| Compound | Space group | Theory | Volume [Å³ per atom] | experimental value |
|---|---|---|---|---|
| Fe-Co-Cu-Al compound FeCo₃CuAl₃ | R3̄m | r2SCAN | 11.8 | - |
| Ca-La-Mg-Al compound CaLa₂MgAl₂ | C2/m | r2SCAN | 28.0 | - |
| Ca2CoO2Br2 | Cmce | r²SCAN+U+rVV10 | 18.2 | - |
| Tl₂GdO₂Cl | P3̄m1 | r²SCAN+rVV10 | 20.2 | - |
| potassium arsenide K₂As | P4₂/mnm | HSE06 | 37.9 | - |
| Si₃As₂P | P2/m | r2SCAN | 27.7 | - |
| rubidium mercury chromium fluoride Rb₂HgCrF₄ | I4/mmm | r²SCAN+U | 19.9 | - |
| Lu-Fe-Be compound LuFeBe₄ | P6̄m2 | r2SCAN | 11.8 | - |
| La-Ce-Th compound La₃Ce₄Th₄ | I4/mmm | r2SCAN | 30.7 | - |
| potassium titanium telluride KTiTe | P4/nmm | r²SCAN+rVV10 | 33.9 | - |
| RhSi (rhodium monosilicide) | Pm3̄m | r2SCAN | 12.9 | RhSi (P21/c): volume 13.04 Å³/atom (diffraction) |
| ordered Cs₀.₅Rb₀.₅PaSe₃ | P4/mmm | r2SCAN | 33.4 | - |